DFT results

Within PBE0, Ba2 Br1 C1 I1 N2 (space group Cm) is found to have a calculated band gap of 5.62 eV.
Ba1 O6 Ta2 (space group Pbam) was studied in r2SCAN meta-GGA, where its calculated band gap equals 3.47 eV. When Ba1 O6 Ta2 (orthorhombic) is measured, the band gap is 4.1 eV.
Within DFT-LDA, pyrite-type PtSb2 (space group Pa-3) (-2.25% biaxial strain in the (001) plane) (remark: without LO-TO splitting) is found to have an ω$_{max}$(Γ) of 213 1/cm. In experiments on unstrained PtSb2 (Pa-3), the highest zone-centre phonon is 202 cm⁻¹ (single crystal, 295 K, far-infrared reflectivity).
Pd1 V2 (space group P4/nmm) (at 2 GPa) was studied in r2SCAN meta-GGA, where its volumetric change equals -1.018 %.
Ge9 Si1 (space group Cm) was studied in r²SCAN+rVV10, where its volume equals 22.3 Å³/atom.
Mg3 Pb1 Se1 Te3 (space group Pmm2) was studied in DFT-LDA, where its volume equals 33.9 Å³/atom.
Within r2SCAN meta-GGA, Br6 Mg1 Rb1 Sc1 (space group P312) is found to have a volume of 35.3 Å³/atom.
La1 S2 Tl1 (space group R-3m) was studied in vdW-DF3-opt1, where its frequency of the lowest Γ-point optical mode (negative values denote imaginary frequencies) equals 46.49 1/cm.
Ge1 N2 O1 Si1 (space group P2$_1$) was studied in HSE06 hybrid DFT, where its calculated band gap equals 5.50 eV.
Pd1 Rh1 Ti4 (space group P4/mmm) (-3% biaxial strain in the (001) plane) was studied in DFT (PBEsol), where its frequency of the lowest Γ-point optical mode (negative values denote imaginary frequencies) equals 96.82 1/cm.
Cu2 Ge1 Te3 (space group Imm2) (-2.25% uniaxial strain along [001]) was studied in r²SCAN+SOC, where its density of states within about 0.2 eV of the Fermi energy equals 0.151 states/eV per atom, its strain energy equals 1.615 meV/atom and its uniaxial stress (tension positive) equals -0.870 GPa.
Within DFT (PBEsol), CeCuOS (space group P4/nmm) is found to have a lattice parameter along the a axis of 3.838 Å, a lattice parameter c of 8.327 Å, a ρ of 6.816 g/cm3 and an average nearest-neighbor distance ⟨d$_{NN}$⟩ of 2.338 Å. As measured, it has a = 3.923, c = 8.348 Å (diffraction).
Within rev-vdW-DF2, Ag1 Ga1 Hf1 (space group P-6m2) is found to have a Θ$_D$ (elastic) of 289.8 K.
Hf1 O4 Sr2 (space group Pbam) (+3% biaxial strain in the (001) plane) was studied in HSE06 hybrid DFT, where its distance from O to its farthest first-shell neighbor equals 2.162 Å and its strain along the (001) plane normal equals -1.263 %.
Nb1 Sn1 Zn6 (space group P4/mmm) (on the lattice of NbPd6Sn) was studied in rMS-RPBEl, where its calculated band gap equals 0.00 eV.
CaZnPN (space group P4/nmm) was studied in revTPSS, where its density of states within about 0.2 eV of the Fermi energy equals 0.192 states/eV per atom.